ScAlN2 (P4/mmm) (+2% uniaxial strain along [100]) was studied in rSCAN, where its minimum optical phonon frequency ω_min at the Γ point (imaginary modes negative) equals 76.36 1/cm. Within PBE+D3(BJ), VWS2Se2 (P-6m2, #187) (uniaxial strain ∥ [1-100]: -2%) is found to have a net magnetization of 0.1 Bohr magnetons per atom. Within HSE06, selenium (Se) (P3121, #152) (under biaxial strain of -0.75% in the (0001) plane) is found to have a calculated Eg of 1.0 eV. Experiment gives unstrained Se (hexagonal, P3121) a band gap of 1.74 eV (300 K, direct). Within PBE0@PBE, BiPF10 (P-1) is found to have a calculated Eg of 4.8 eV. Within optB86b-vdW, cubic MoC (Fm-3m) is found to have a mean atomic volume of 10 A^3/atom. magnesium tin nitride (MgSnN2) (P3m1, #156) was studied in HSE06, where its calculated Eg equals 0.7 eV. Experimentally, MgSnN2 (alloy, Fm-3m) has a band gap of 2.3 eV. Within r2SCAN, Sr2OCl2 (Cmmm, #65) is found to have a formation enthalpy of -2.7 eV per atom. Within EAM (force field), WMoCuAl5 (P4/mmm) is found to have a mean atomic volume of 16 A^3/atom. Within TPSS, PbCdMg2 (Pmm2, #25) (remark: doubtful: the k-mesh, or the interpolation on it, may be too coarse) is found to have a density of electronic states g(E) within roughly 0.2 eV on either side of the Fermi level of 0.354 states/eV per atom and an average Fermi velocity of 9.733 10⁵ m/s. Within LAK, ZrTiO4 (Cmmm) (+2% uniaxial strain along [100]) is found to have a calculated smallest direct gap of 2.694 eV. Experimentally, unstrained ZrTiO4 (alloy, Pbcn) has a band gap of 3.65 eV (diffuse reflectance at room temperature). Within PBEsol, GdS (Fm-3m) (+3% biaxial strain in the (11-20) plane, other dimensions held) is found to have an average nearest-neighbour interatomic distance of 2.802 Å, a d_min(Gd–first shell) of 2.802 Å and a d_max from Gd to its first coordination shell of 2.843 Å. Ga3P2Sb (P3m1, #156) was studied in PBE+D3, where its mean atomic volume equals 24 A^3/atom. Within GFN1-xTB (tight binding), CuAu-I Al0.5Ga0.5As (uniaxial strain ∥ [100]: +0.5%) is found to have a total energy per atom referenced to zero strain of 0.140 meV atom⁻¹ and an applied uniaxial stress (σ > 0 for tension) of 0.392 GPa. hafnium silicate (HfSiO4) (P-4m2, #115) was studied in PBE (remark: doubtful), where its unit-cell parameter c equals 5.671 Å. Within GW (G0W0@PBE), InGaYN3 (Cm, #8) is found to have a calculated smallest direct gap of 2.729 eV. 10H-silicon carbide (P3m1, #156) (uniaxial strain ∥ [0001]: +2%) was studied in HSE06@PBE, where its calculated smallest direct gap equals 4.149 eV. As measured, unstrained SiC (3C, F-43m) has a smallest direct gap of 6.0 eV (298 K). Pb2SnS3 (P-3m1) was studied in PBEsol (remark: doubtful), where its Hill shear modulus equals 33.57 GPa, its isotropic Young's modulus in the Voigt–Reuss–Hill (VRH) scheme equals 85.01 GPa, its elastic stiffness constant C11 equals 103.0 GPa, its elastic stiffness constant C12 equals 31.20 GPa, its elastic stiffness constant C13 equals 47.38 GPa and its elastic stiffness constant C33 equals 87.54 GPa. Within PBE, Ga2Al2La (P-3m1, #164) is found to have a (ρλ)_c of 15.17 10⁻¹⁶ Ω m². MoTaN2 (Imm2, #44) (uniaxial strain ∥ [010]: -2.4%) was studied in PBEsol, where its density of electronic states g(E) within roughly 0.2 eV on either side of the Fermi level equals 0.376 states/eV per atom, its total energy per atom referenced to zero strain equals 13.45 meV atom⁻¹ and its applied uniaxial stress (σ > 0 for tension) equals -17.46 GPa. Within MACE-MPA-0 (machine-learned potential), Ba2SnRuO6 (C2/m) is found to have a compression modulus of 118 GPa. Within LDA, Sc2Ge2Te5 (P3m1, #156) (29% unlike-species pairs, P3m1 ordering) is found to have a density of electronic states g(E) within roughly 0.4 eV on either side of the Fermi level of 0.420 states/eV per atom. Within SCAN, PdTe2 (P-3m1) (at 1.5 GPa) is found to have a density of electronic states g(E) within roughly 0.2 eV on either side of the Fermi level of 0.460 states/eV per atom and an average Fermi velocity of 7.291 10⁵ m/s. Within HSEsol, AlMn2O4 (Imma, #74) is found to have a calculated Eg of 0.0 eV. Na4H3F (P4/mmm) (+0.75% shear strain between [110] and [001]) was studied in SevenNet-l3i5 (machine-learned potential), where its total energy per atom referenced to zero strain equals 0.046 meV atom⁻¹ and its shear stress equals 0.141 GPa.